Q: What does r2SCAN+rVV10 give for Ho$_3$GeSe$_2$ (Immm) (non-spin-polarized)?
A: The formation energy is -1.83 eV per atom.

Task: estimate the HSE06 hybrid DFT result for Ca$_3$Mo$_2$O$_7$ (Cmc2$_1$).
Answer: formation energy -2.52 eV per atom

Q: What does B3LYP give for cadmium cyanamide (R$\bar{3}$m)?
A: The formation energy is 0.09 eV per atom.

Task: estimate the r2SCAN+rVV10 result for La$_7$Ru$_3$ (Pnma).
Answer: formation energy -0.27 eV per atom

Task: estimate the r2SCAN meta-GGA result for Y3Ni6Ge5 (Immm).
Answer: formation energy -0.65 eV per atom

Task: estimate the r2SCAN meta-GGA result for Zn$_{15}$OsO$_{16}$ (P1).
Answer: formation energy -1.45 eV per atom

Task: estimate the r2SCAN meta-GGA result for NiAs-type AuSn.
Answer: formation energy -0.13 eV per atom
Experiment gives AuSn (P63/mmc) a formation enthalpy of -30.5 kJ/mol (hexagonal, 298 K).

Task: estimate the r2SCAN meta-GGA result for FeCoB (Fmmm).
Answer: formation energy -0.21 eV per atom

Task: estimate the HSE06+D3 result for zinc-blende ZnS.
Answer: formation energy -0.96 eV per atom
In the lab, ZnS (F-43m) shows a formation enthalpy of -206.1 kJ/mol.

Task: estimate the vdW-DF-cx result for Ba2CuCd (P63/mmc).
Answer: formation energy -0.12 eV per atom

Task: estimate the r2SCAN meta-GGA result for lanthanum calcium oxyborate (Cm).
Answer: formation energy -3.22 eV per atom

Task: estimate the r2SCAN+rVV10 result for La3AlSn3 (C2/m).
Answer: formation energy -0.82 eV per atom

Q: What does r2SCAN meta-GGA give for MnCo$_5$Ga$_6$ (Immm)?
A: The formation energy is -0.17 eV per atom.

Task: estimate the r2SCAN+rVV10 result for lanthanum oxyselenide (P$\bar{3}$m1).
Answer: formation energy -3.43 eV per atom

Task: estimate the r2SCAN meta-GGA result for Gd2W2O9 (P21/c).
Answer: formation energy -2.98 eV per atom
As measured, it has a formation enthalpy of -3795 kJ/mol, or -3.026 eV/atom (298 K).

Task: estimate the r2SCAN meta-GGA result for orthorhombic yttrium nickelate.
Answer: formation energy -2.52 eV per atom

Task: estimate the r2SCAN+rVV10 result for CeMgGa$_3$ (I$\bar{4}$m2).
Answer: formation energy -0.51 eV per atom

Q: What does r2SCANh give for Ag$_8$Cd$_3$Zn$_{12}$Ga$_8$SnS$_{32}$ (P1)?
A: The formation energy is -0.79 eV per atom.

Task: estimate the r2SCAN meta-GGA result for ZrWSi (Pnma).
Answer: formation energy -0.68 eV per atom

Task: estimate the r2SCAN meta-GGA result for Bi$_{12}$MnTa$_3$O$_{28}$ (P1).
Answer: formation energy -1.77 eV per atom

Q: What does r2SCAN meta-GGA give for YCu$_2$Sb$_2$ (Cmcm)?
A: The formation energy is -0.53 eV per atom.

Q: What does r2SCAN meta-GGA give for MnFeB$_2$ (P2$_1$/m)?
A: The formation energy is -0.36 eV per atom.

Q: What does r2SCAN+rVV10 give for Sn$_{15}$ReTe$_{16}$ (R3m)?
A: The formation energy is -0.17 eV per atom.

Task: estimate the r2SCAN meta-GGA result for Sr2TaN3 (C2/c).
Answer: formation energy -1.36 eV per atom

Q: What does r2SCAN+rVV10 give for AlSbSe$_3$ (Cmc2$_1$)?
A: The formation energy is -0.61 eV per atom.

Task: estimate the HSE06 hybrid DFT result for In$_3$GaSb$_4$ (P$\bar{4}$3m).
Answer: formation energy -0.22 eV per atom

Task: estimate the rev-vdW-DF2 result for Ta$_3$Te$_2$ (I4/mmm).
Answer: formation energy -0.23 eV per atom

Q: What does r2SCAN meta-GGA give for Mn$_5$Fe (P$\bar{3}$m1)?
A: The formation energy is 0.08 eV per atom.

Task: estimate the r2SCAN meta-GGA result for CdBe$_2$Se$_3$ (Cmc2$_1$).
Answer: formation energy -0.86 eV per atom

Task: estimate the r2SCAN meta-GGA result for lithium monoarsenide (P2$_1$/c).
Answer: formation energy -0.58 eV per atom

Q: What does r2SCAN meta-GGA give for Ta$_8$Nb$_3$W$_2$ (P$\bar{1}$)?
A: The formation energy is -0.04 eV per atom.

Task: estimate the r2SCAN meta-GGA result for TmRu$_2$Si$_2$ (I4/mmm).
Answer: formation energy -0.97 eV per atom